Co₇Ir (space group #166), (112̄0) surface, film thickness 5.1 Å
functional: GGA-PBEsol
mean distance to the nearest neighbour: 2.347 Å
distance between the film's outermost nuclei: 3.811 Å
shortest distance between two atoms: 2.327 Å

BaPdSn (space group #198)
functional: r2SCAN+SOC
remark: doubtful: it includes the strain energy of another functional's geometry
formation energy: -0.81 eV per atom

ZrAsS (space group Immm), (100) surface, 8.9 Å film
functional: DFT-LDA
remark: doubtful: it includes the strain energy of another functional's geometry
surface energy: 1.39 J/m²

Fe₁₄GaMn (space group #65), neutral V_{Fe} defect (site 3 of 6), 32-site supercell
functional: r²SCAN
mean outward shift of the defect site's first shell of neighbours: -0.116 Å
largest shift of a host atom: 0.168 Å

S₃SnSr (space group #148)
functional: r²SCAN
remark: doubtful
hole mass (harmonic mean over directions): 1.373 m_e

Sr2RuGaN (space group P4/mmm), neutral N-on-Ga antisite, 30-atom cell
functional: rev-vdW-DF2
density of states within about 0.4 eV of the Fermi level: 0.532 states/eV per atom

LiLa2ReO6 (space group P21/c), (010) surface, 5.7 Å film
functional: GGA-PBEsol
electron affinity: 3.97 eV

Cd₃HgS₄ (space group #31), (110) surface, film thickness 10.8 Å
functional: HSEsol
ionization energy: 6.51 eV

Zr4TiAl3 (space group Fmmm)
functional: r²SCAN
formation energy: -0.37 eV per atom

Co3Pd (space group P63/mmc), (0001) surface, 8.2 Å film
functional: r²SCAN
mean distance to the nearest neighbour: 2.439 Å
distance between the film's outermost nuclei: 6.385 Å
shortest distance between two atoms: 2.394 Å

Co₄Pt₅ (space group #139), Fe_{Pt} defect (next to 8 Co and 4 Pt), 1-in-15 replacement
functional: GGA-PBEsol
density of states within about 0.4 eV of the Fermi level: 1.088 states/eV per atom
spin polarisation near the Fermi level: -42.50 %
net spin moment of the cell: 30.51 μB
largest spin moment on one atom: 2.966 μB

Ag₂Se₄Te (space group #55), Sb_{Se} defect (2-fold site), 1-in-16 replacement
functional: SevenNet-0 (machine-learned potential)
remark: doubtful: it relaxed to a cell whose proportions differ from the given one's by over 8%
substitution energy: -0.19 eV

Al₇Ni (space group #225), neutral V_{Al} defect (next to 10 Al and 2 Ni), 64-site supercell
functional: r²SCAN
mean outward shift of the defect site's first shell of neighbours: -0.014 Å
largest shift of a host atom: 0.186 Å

CHf₂N₂Nb (space group #107)
functional: PET-OMat-S (machine-learned potential)
elastic constant C44: 118.9 GPa
Poisson's ratio (Hill average): 0.258
longitudinal speed of sound in a polycrystal: 6.275 km/s
transverse speed of sound in a polycrystal: 3.585 km/s
elastic Debye temperature: 521.9 K

CoO₃Rb₂ (space group #64), (001) surface, film thickness 13.0 Å
functional: GGA-PBEsol
remark: not the ground state
mean distance to the nearest neighbour: 2.092 Å
distance between the film's outermost nuclei: 10.43 Å
shortest distance between two atoms: 1.705 Å

Sr2PdCu3Sn4 (space group P-4m2), neutral Cu vacancy (4-fold site), 30-atom cell, from the pure elements
functional: PET-OMat-S (machine-learned potential)
formation energy: 0.48 eV

melilite-type Ba₂FeGe₂O₇, neutral V_{O} defect (next to 1 Ge), 48-site supercell
functional: HSE
computed gap between filled and empty levels: 2.301 eV
net spin moment of the cell: 16 μB
largest spin moment on one atom: 3.475 μB

FeNi₅PdPt (space group #47)
functional: r2SCAN+rVV10
density of states within about 0.4 eV of the Fermi level: 0.878 states/eV per atom
spin polarisation near the Fermi level: -64.96 %
largest spin moment on one atom: 3.261 μB

SrMgPd4Sn2 (space group R-3m)
functional: MACE-MPA-0 (machine-learned potential)
shear modulus (Hill average): 25.60 GPa
Young's modulus (Hill average): 66.92 GPa
elastic constant C11: 125.2 GPa
elastic constant C12: 66.02 GPa
elastic constant C13: 32.85 GPa
elastic constant C33: 59.87 GPa

magnesium orthovanadate (space group #64), Na_{Mg} defect (site 2 of 2), 1-in-6 replacement
functional: HSE
computed widest gap near the Fermi level: 4.052 eV
computed gap between filled and empty levels: 0.167 eV
net spin moment of the cell: 1 μB
largest spin moment on one atom: 0.301 μB
experimental value: undoped Mg3V2O8 (Cmce): optical gap 3.85 eV (fundamental absorption boundary, optical absorption)

tetragonal lanthanum vanadate, Na_{V} defect, 1-in-6 replacement
functional: HSE
remark: doubtful: two programs disagree under PBEsol
computed widest gap near the Fermi level: 2.553 eV
computed gap between filled and empty levels: 2.553 eV
net spin moment of the cell: 2 μB
largest spin moment on one atom: 0.626 μB
experimental value: LaVO4 (P21/c): optical gap 3.4 eV (roughly, from a Tauc plot that assumes an indirect gap, at room temperature, by diffuse reflectance, on a polycrystal)

Hf₂S₈SnZr (space group #12), two-dimensional (2D) nanosheet, 3-layer stack
functional: PET-MAD-S 1.6+D3(BJ) (machine-learned potential)
cleavage energy: 0.35 J/m²

Ta2NiS4 (space group P-3m1), sheet, 2 layers
functional: HSE06+D3(BJ)
remark: doubtful
work function: 5.88 eV

Ag₃Ni₅ (space group #65)
functional: HISS
computed band gap: 0.00 eV